First-principles data

| Crystal | Space group | System | experiment | Functional | Computed band gap [eV] |
|---|---|---|---|---|---|
| Bi2Se3 | P31c | ε_biax = +2% in the (10-10) plane | unstrained Bi2Se3 (phase not stated): band gap = 0.3 eV (bulk, approximate) | r2SCAN | 1.1 |
| inverse Heusler Mn2CoGe | F-43m | -1.5% biaxial strain in the (001) plane | - | PBEsol+SOC | 0.0 |
| Cr3Fe | Cmcm | under biaxial strain of -2.4% in the (001) plane, other dimensions fixed | - | PBEsol+DMFT | 0.0 |
| BaAl2TiO6 | R3 | R3 order with 67% unlike pairs | - | PBEsol | 3.4 |
| MgZrAu | P4/nmm | - | - | PBEsol | 0.0 |
| Hg5ZnS2Te4 | P3m1 | - | - | r2SCAN | 0.0 |
| MnIrPt6 | I4/mmm | ε_biax = -1.2% in the (001) plane | - | PBEsol+DMFT | 0.0 |
| CS2 | Cmce | pressure: 1 GPa | - | LDA | 2.0 |
| NbCo2 | P6_3/mmc | -0.5% [0001] uniaxial strain | unstrained NbCo2 (MgCu2 type, Fd-3m): band gap = 0 eV (a metal, no gap) | HISS | 0.0 |
| K2NiF4-type Sr2CrO4 | - | - | Sr2CrO4 (I4/mmm): band gap = 0.3 eV (film, in-plane optical conductivity) | r2SCAN | 0.0 |
| Fe3Pt | P4/mmm | - | - | HSE06 | 0.0 |
| ordered TiS0.2Se1.8 | P3m1 | with the lattice vectors of Hf5SSe9 | - | HSE06+D3(BJ) | 0.7 |
| Sr3Ta2TiO9 | P-3m1 | -2.4% uniaxial strain along [11-20], other dimensions held | - | PBEsol+D3(BJ)-ATM | 0.0 |
| InAlNSb | Pmc2_1 | - | - | HSE06 | 0.0 |
| C2Cl2FNS | P2_12_12_1 | ε_biax = +2.4% in the (001) plane | - | LDA | 3.7 |
| Rb4TeSSe4 | Cm | - | - | HSE06 | 1.8 |
| Mo2S2SeTe | - | isolated sheet, in-plane strain: +1.6%, biaxial | - | HSE12s | 1.6 |
| RbKNaCuF6 | F-43m | - | - | HSEsol | 3.8 |
| LiCdBr3 | C2/m | - | - | r²SCAN+D3(BJ) | 3.4 |
| Fe2Cu4InGa | P4/mmm | - | - | PBEsol+DMFT | 0.0 |
| Nb2TaAu2 | I4/mmm | on the lattice of Nb2VAu2 | - | HSE06 | 0.0 |
| Au4Ga3Bi3 | P3m1 | - | - | WC | 0.0 |
| Gd2S2Te | P-3m1 | - | - | CAM-B3LYP | 4.8 |
| Li2CaMgBr6 | R3 | with the lattice vectors of Li2CaMgCl6 | - | HSE06 | 6.1 |